BePb3S3Se (R3m) by PBE -> calculated electronic band gap 0.5 eV
Al5 Cu1 Ir1 Ni3 (P4mm) by r²SCAN -> calculated electronic band gap 0.0 eV
HfZrO4 (I-4m2) by PBE -> calculated electronic band gap 4.1 eV
GaS (gallium(II) sulfide), nanosheet by HSE06 -> calculated electronic band gap 3.3 eV
C (Fd-3m) by LDA -> calculated electronic band gap 4.2 eV [measured: band gap = 5.47 eV (diamond II)]
Na2 O1 Se1 (P-6m2) by GW (G0W0@PBE) -> calculated electronic band gap 1.5 eV
LiCuO2 (C2/m) by PBEsol0 -> calculated electronic band gap 3.0 eV
Cu2 In1 O4 Sc1 (P-3m1) by PBE -> calculated electronic band gap 0.7 eV
cubic PbTiO3 (Pm-3m), started as Pmmm by B3LYP -> calculated electronic band gap 3.1 eV
HfZr3Se8 (P-43m), at 2 GPa by GLLB-SC -> calculated electronic band gap 1.3 eV
RbAgO (I4/mmm), started as I4/mmm by HSE06@PBE -> calculated electronic band gap 3.0 eV
InGa2AlO6 (R3), +0.5% biaxial strain in the (0001) plane by PBE -> calculated electronic band gap 2.3 eV
ordered Ge0.25Si0.75 (P3m1), biaxially strained by -2.4% in the (0001) plane by PBE0 -> calculated electronic band gap 1.5 eV
Na2GeO3 (sodium germanate) (Cmc2_1), P = 10 GPa by HSE06@PBE -> calculated electronic band gap 5.4 eV
PbCl2 (lead(II) chloride) (P6_3mc) by LDA -> calculated electronic band gap 2.7 eV [measured: PbCl2 (Pnma): band gap = 4.86 eV (probably a direct gap, at an unstated temperature, from optical spectra, on microcrystals embedded in NaCl)]
γ-Ge3N4 (Fd-3m) by PBEsol -> calculated electronic band gap 1.9 eV
Al1 B1 Ga1 N3 (Cm), P = 4 GPa by r2SCAN+D3(BJ) -> calculated electronic band gap 1.9 eV
Ta2Nb3TiC6 (Pm), -2.4% uniaxial strain along [010] by LDA -> calculated electronic band gap 0.0 eV
ordered In0.5Ga0.5Se0.5Te0.5 (R3m) by B3LYP (remark: doubtful: the step to a band edge, which was taken from another method's bands, may not hold here) -> calculated electronic band gap 0.7 eV
YLuSc8Ga2N12 (C2/m) by PBEsol (remark: doubtful: the gap is so narrow that the bands may be crossed or inverted) -> calculated electronic band gap 0.1 eV
NiSi2 (nickel disilicide) (Fm-3m), biaxially strained by -2% in the (111) plane by WC -> calculated electronic band gap 0.0 eV
As2 In4 N1 P1 (Cm), Cm site ordering, fraction of unlike pairs = 46% by PBE (remark: doubtful: it relaxed to a cell whose proportions differ from the given one's by over 8%) -> calculated electronic band gap 0.0 eV
F2 H1 In1 (P4/mmm), at the lattice parameters of ScHF2 by HSEsol -> calculated electronic band gap 2.5 eV
TiO2 (titanium dioxide) (P3_121), uniaxial strain ∥ [0001]: +1%, transverse dimensions constant by GFN1-xTB (tight binding) -> calculated electronic band gap 3.1 eV [measured: unstrained TiO2 (anatase, I41/amd): band gap = 3.2 eV (bulk value)]
ordered PbS0.25Se0.75 (Pmm2) by PBEsol -> calculated electronic band gap 0.2 eV
h-scandium nitride by revPBE -> calculated electronic band gap 0.5 eV [measured: ScN (rock salt, Fm-3m): band gap = 1.2 eV (ARPES)]
ordered Cd0.75Hg0.25S (P3m1), ε_[11-20] = -1%, uniaxial by PBE0@PBE -> calculated electronic band gap 2.2 eV
As2 Ca1 Cd2 (P-3m1), biaxially strained by -1.5% in the (0001) plane by r²SCAN -> calculated electronic band gap 0.8 eV
Ba2ZrSnO6 (P4/mmm), -3% uniaxial strain along [001] by LDA -> calculated electronic band gap 2.6 eV [measured: unstrained BaZr0.5Sn0.5O3 (alloy, Pm-3m): band gap = 4.2 eV (UV-vis diffuse reflectance at room temperature)]
Pb3ZnSnS5 (I4mm) by HSEsol -> calculated electronic band gap 0.8 eV
GaP (gallium phosphide) by GW (G0W0@LDA) -> calculated electronic band gap 2.3 eV [measured: band gap = 2.26 eV (approximate)]
Zr5SiN8 (R-3m) by PBE -> calculated electronic band gap 0.7 eV